DFT results

Li5ScN2Te [P4/mmm], on the lattice of Li5GaN2Te
functional: DFT-LDA
remark: doubtful: the gap is so narrow that the bands may be crossed or inverted
computed direct gap E$_{g}$,dir: 0.325 eV

Ti$_{2}$S$_{3}$Te [P3m1, #156]
functional: PBE+D3(BJ)
formation energy from the elements: -1.1 eV per atom

cubic perovskite LaAlO$_{3}$
functional: GW (G₀W₀@PBEsol)
computed band gap: 4.8 eV
experiment: LaAlO3 (R-3c): band gap = 5.6 eV (single crystal, optical measurement)

Ta [Im-3m]
functional: DFT (PBE)
elastic stiffness constant C$_{44}$: 78.88 GPa
experiment: C44 = 82.6 GPa (single crystal)

Ti2Nb3CrN6 [P3m1], +2% uniaxial strain along [11-20], other dimensions held
functional: DFT (PBEsol)
average nearest-neighbor distance: 2.118 Å
d$_{min}$(Cr–first shell): 2.057 Å
longest Cr bond length in the first coordination shell: 2.092 Å

SnS [Pnma, #62], -1% axial strain in the [001] direction
functional: DFT (PBEsol)
computed direct gap E$_{g}$,dir: 0.780 eV
experiment: unstrained SnS (alpha-SnS, orthorhombic Pnma): smallest direct gap = 1.3 eV (single crystal, 300 K, spectroscopic ellipsometry)

Zr$_{2}$Mo$_{5}$CrN$_{8}$ [P2/m, #10]
functional: vdW-DF2
computed band gap: 0.0 eV

BaCaCd4Sb4 [P2/m]
functional: DFT (PBE)
remark: without LO-TO splitting
highest Γ-point phonon frequency: 146 cm-1

VFeCoGe [F-43m], -2.25% uniaxial strain along [111]
functional: DFT (PBEsol)
D(E) averaged from about 0.2 eV below to about 0.2 eV above E$_{F}$: 0.530 states/eV per atom
mean magnitude of the group velocity on the Fermi surface: 1.866 10⁵ m/s
spin polarization near E$_{F}$: 78.09 %
maximum spin magnetic moment on a single atom: 1.095 μ_B

cubic AlP, (110) biaxial strain, ε$_{∥}$ = -3%, ε$_{⊥}$ = 0
functional: HSE06@PBE
computed direct gap E$_{g}$,dir: 4.336 eV
experiment: unstrained AlP (F-43m): smallest direct gap = 3.62 eV

BaTiAg2Sb4 [P4mm]
functional: PET-OMAD-S (machine-learned potential)
atomic volume: 25 A^3/atom

Sn3GeSSe7, sheet
functional: HSE06+D3(BJ)
computed direct gap E$_{g}$,dir: 1.249 eV

TaNbCo$_{4}$ [P$\bar{6}$m2, #187], (0001) biaxial strain, ε = +2%
functional: PET-OMat-S (machine-learned potential)
elastic strain energy: 12.26 meV/atom
mean in-plane stress σ$_{∥}$ (positive = tensile): 7.399 GPa

GeSiO$_{4}$ [P2$_{1}$/c, #14]
functional: PET-OMAD-S (machine-learned potential)
atomic volume: 8 A^3/atom

Sb$_{2}$Te$_{3}$ [R$\bar{3}$m, #166]
functional: DFT-LDA
G$_{H}$: 27.92 GPa
E$_{Hill}$: 69.92 GPa
elastic stiffness constant C$_{11}$: 89.47 GPa
elastic stiffness constant C$_{12}$: 24.20 GPa
elastic stiffness constant C$_{13}$: 34.32 GPa
elastic stiffness constant C$_{33}$: 61.76 GPa
experiment: shear modulus = 18 GPa (polycrystal, 300 K, resonant ultrasound), Young's modulus = 45 GPa (polycrystal, 300 K, resonant ultrasound)

PbSe, free-standing 2D crystal
functional: r2SCAN meta-GGA
lowest optical phonon frequency at Γ (imaginary shown as negative): 142.0 cm-1

GeO2 [Fm-3m]
functional: MACE-MPA-0 (machine-learned potential)
energy relative to the Pccn phase: 518.8 meV/atom

TiMoSi$_{4}$ [P2$_{1}$/m, #11]
functional: r2SCAN meta-GGA
Mo-site bond length averaged over the 10 nearest neighbours: 2.666 Å

Ruddlesden-Popper Sr$_{3}$Mo$_{2}$O$_{7}$, (001) biaxial strain, ε = +1%
functional: DFT (PBE)
D(E) averaged from about 0.4 eV below to about 0.4 eV above E$_{F}$: 0.369 states/eV per atom
mean in-plane stress σ$_{∥}$ (positive = tensile): 2.653 GPa

rock-salt YbSe [Fm-3m]
functional: r2SCAN meta-GGA
D(E) averaged from about 0.2 eV below to about 0.2 eV above E$_{F}$: 0.629 states/eV per atom
mean magnitude of the group velocity on the Fermi surface: 1.244 10⁵ m/s

tetragonal Al2YLuO6 [No. 123], at 4 GPa
functional: r2SCAN meta-GGA
computed band gap: 3.5 eV

Co$_{2}$GaAl [P4/mmm, #123], (100) biaxial strain, ε = -0.8%
functional: PET-MAD-S 1.6 (machine-learned potential)
remark: without LO-TO splitting
highest Γ-point phonon frequency: 395 cm-1

CoCuAl$_{2}$ [P4/mmm, #123]
functional: DFT (PBE)
remark: without LO-TO splitting
highest Γ-point phonon frequency: 356 cm-1

AlVS$_{4}$ [Cmmm, #65]
functional: DFT (PBE)
formation energy from the elements: -0.8 eV per atom

MoSeTe [P-6m2], -1.5% biaxial strain in the (0001) plane
functional: PBE+D3(BJ)
a: 3.333 Å
c-axis length: 13.29 Å
D$_{calc}$: 7.856 g/cm³
average nearest-neighbor distance: 2.616 Å
d$_{min}$(Se–first shell): 2.539 Å
longest Se bond length in the first coordination shell: 2.539 Å

ZrTi$_{3}$Si$_{4}$ [Pm, #6], -2.4% axial strain in the [100] direction
functional: PET-OMAD-S (machine-learned potential)
atomic volume: 15 A^3/atom

Sc$_{3}$HfCu$_{8}$ [R3m, #160]
functional: PET-OMat-S (machine-learned potential)
remark: without LO-TO splitting
highest Γ-point phonon frequency: 282 cm-1

Zr3Si3P8 [P-6], at 20 GPa
functional: DFT (PBEsol)
computed band gap: 0.0 eV

PbGeSe$_{3}$ [Cm, #8]
functional: r2SCAN meta-GGA
remark: doubtful: it includes the strain energy of another functional's geometry
formation energy from the elements: -0.2 eV per atom

LaTaO$_{4}$ [P$\bar{4}$m2, #115]
functional: GW (G₀W₀@PBE)
computed direct gap E$_{g}$,dir: 3.964 eV

NbVCo$_{3}$Cu$_{3}$ [P$\bar{4}$m2, #115]
functional: DFT (PBEsol)
D(E) averaged from about 0.2 eV below to about 0.2 eV above E$_{F}$: 1.032 states/eV per atom
spin polarization near E$_{F}$: 30.70 %
maximum spin magnetic moment on a single atom: 0.821 μ_B

CoPtCu$_{2}$ [Pmmm, #47]
functional: EAM (force field)
atomic volume: 12 A^3/atom